rocksalt thulium monotelluride, 4f electrons treated as valence
functional: r²SCAN0
cell volume per atom: 32.7 Å³ per atom
measured: volume = 27.67 Å³/atom (diffraction)

aluminum antimonide
functional: RPBE
remark: of the electrons alone, at long wavelengths
refractive index: 3.45
birefringence: 0.000
measured: refractive index = 3.18

Ce6Si4S17 (space group P-1)
functional: r²SCAN
formation energy from the elements: -1.73 eV atom⁻¹

calcite CaCO3 (space group R-3c)
functional: MS2
a-axis lattice constant: 5.004 Å
lattice constant c: 17.061 Å
measured: a = 4.989, c = 17.08 Å (calcite, X-ray powder diffraction)

rhombohedral antimony telluride
functional: r²SCAN+rVV10
cohesive energy: 2.75 eV atom⁻¹
measured: cohesive energy = 2.53 eV per atom (heats of formation)

rocksalt rubidium fluoride (space group Fm-3m)
functional: GGA-PBEsol
computed E_g: 5.63 eV
measured: band gap = 10.3 eV (NaCl structure)

FeCr2O4 (space group Fd-3m)
functional: rVV10
G_iso: 55.8 GPa
isotropic Young's modulus: 152 GPa
polycrystalline Poisson's ratio ν: 0.359
c11: 230 GPa
c12: 154 GPa
c13: 154 GPa
measured: shear modulus = 104.9 GPa (chromite, spinel, single crystal, 298 K), C11 = 322.5 GPa (chromite, single crystal, 298 K), C12 = 144 GPa (chromite, spinel, single crystal, 298 K)

zinc diarsenide (space group P21/c)
functional: revPBE
a-axis lattice constant: 9.467 Å
b-axis lattice constant: 7.856 Å
lattice constant c: 8.206 Å
∠(a, c): 102.54 degrees
measured: a = 9.287, b = 7.691, c = 8.01 Å (X-ray diffraction, on the paper's own axes)

bismuth zinc oxyborate (space group Pba2)
functional: r²SCAN
c66: 48.5 GPa

pyrite iron disulfide (space group Pa-3)
functional: HSE
cell volume per atom: 13.3 Å³ per atom
measured: volume = 13.24 Å³/atom (diffraction)

Mo5Ge3 (space group P63/mcm)
functional: r²SCAN+D3
a-axis lattice constant: 7.383 Å
lattice constant c: 5.088 Å

BaV2O5(SeO3) (space group Pnma)
functional: rVV10
formation energy from the elements: -2.31 eV atom⁻¹

magnesite (magnesium carbonate)
functional: HSE06+D3
c33: 162 GPa
c44: 60.3 GPa
c66: 98.0 GPa
measured: C33 = 156 GPa (magnesite, 298 K), C44 = 54.8 GPa (ultrasonic), C66 = 93 GPa (Brillouin scattering)

otavite (cadmium carbonate) (space group R-3c)
functional: revPBE
a-axis lattice constant: 5.034 Å
lattice constant c: 16.988 Å
measured: a = 4.92, c = 16.298 Å (calcite type (otavite), 299 K, X-ray diffraction)

ferroelectric sodium nitrite
functional: r²SCAN0
remark: the highest polar mode's
long-wavelength transverse optical (TO) phonon frequency: 1456 cm-1

niobium triselenide (space group P21/m)
functional: r²SCAN
magnetic moment: 0.00 μB/atom